* Cu12Sn3Sb (#25), ε_biax = -0.75% in the (001) plane: DFT-r2SCAN a-axis length 5.412 Å, b 8.455 Å, cell length c 4.934 Å, ρ 9.122 g/cm³, mean nearest-neighbour distance 2.606 Å, shortest Cu–neighbor distance in the first coordination shell 2.569 Å
* Ca3V2O5F2 (#139): PBE+U a-axis length 3.927 Å, cell length c 20.17 Å
* CrNbCSi (#160), ε_biax = -0.8% in the (0001) plane: DFT-PBEsol a-axis length 2.946 Å, cell length c 19.29 Å, ρ 6.358 g/cm³, mean nearest-neighbour distance 2.159 Å, shortest C–neighbor distance in the first coordination shell 1.938 Å, maximum first-shell bond length around carbon 2.165 Å
* Y3In2Al3N8 (#8), ε_biax = -1.6% in the (001) plane: DFT-PBEsol a-axis length 20.70 Å, b 3.153 Å, cell length c 5.673 Å, ρ 6.218 g/cm³, mean nearest-neighbour distance 2.157 Å, shortest N–neighbor distance in the first coordination shell 2.079 Å
* Ta2NbTiN4 (#156), ε_biax = +0.5% in the (0001) plane: DFT-PBEsol a-axis length 2.956 Å, cell length c 21.66 Å, ρ 11.32 g/cm³, mean nearest-neighbour distance 2.170 Å, shortest Ti–neighbor distance in the first coordination shell 2.139 Å, maximum first-shell bond length around titanium 2.159 Å
* Mo3IrCuAl3 (#156), ε_biax = +1% in the (0001) plane: DFT-PBEsol a-axis length 4.287 Å, cell length c 7.866 Å, ρ 8.284 g/cm³, mean nearest-neighbour distance 2.575 Å, shortest Al–neighbor distance in the first coordination shell 2.482 Å, maximum first-shell bond length around aluminum 3.154 Å
* TaW3Mo2 (#8), -2% [010] uniaxial strain: DFT-r2SCAN a-axis length 9.618 Å, b 4.423 Å, cell length c 5.545 Å, ρ 15.95 g/cm³, mean nearest-neighbour distance 2.721 Å, shortest Mo–neighbor distance in the first coordination shell 2.723 Å
* CuPt-ordered GaAlAs2 (R3m), at 3 GPa: DFT-PBEsol a-axis length 3.961 Å, cell length c 19.40 Å, ρ 4.661 g/cm³, mean nearest-neighbour distance 2.424 Å, average nearest-neighbor distance at the 4-coordinate As site 2.425 Å
* CaCu5-type GdCu5, +1% [11-20] uniaxial strain: DFT-PBEsol a-axis length 4.986 Å, cell length c 4.012 Å, ρ 9.069 g/cm³, mean nearest-neighbour distance 2.536 Å, shortest Cu–neighbor distance in the first coordination shell 2.464 Å, maximum first-shell bond length around copper 2.519 Å; vs observed: unstrained GdCu5 (P6/mmm): a = 5.036, c = 4.102 Å (diffraction)
* SnGe2SiO8 (Pmmm): DFT-PBE a-axis length 2.945 Å, b 6.338 Å, cell length c 6.456 Å, ρ 5.789 g/cm³, mean nearest-neighbour distance 1.879 Å
* Sn4GeS5Se5 (#156), -1% [11-20] uniaxial strain: PBE+D3(BJ) a-axis length 3.707 Å, cell length c 29.47 Å, ρ 5.252 g/cm³, mean nearest-neighbour distance 2.611 Å, shortest Ge–neighbor distance in the first coordination shell 2.497 Å, maximum first-shell bond length around germanium 2.527 Å
* Ga5PAs4 (#160), ε_biax = -1% in the (0001) plane: DFT-PBE a-axis length 3.990 Å, cell length c 49.55 Å, ρ 4.952 g/cm³, mean nearest-neighbour distance 2.441 Å, shortest P–neighbor distance in the first coordination shell 2.387 Å, maximum first-shell bond length around phosphorus 2.425 Å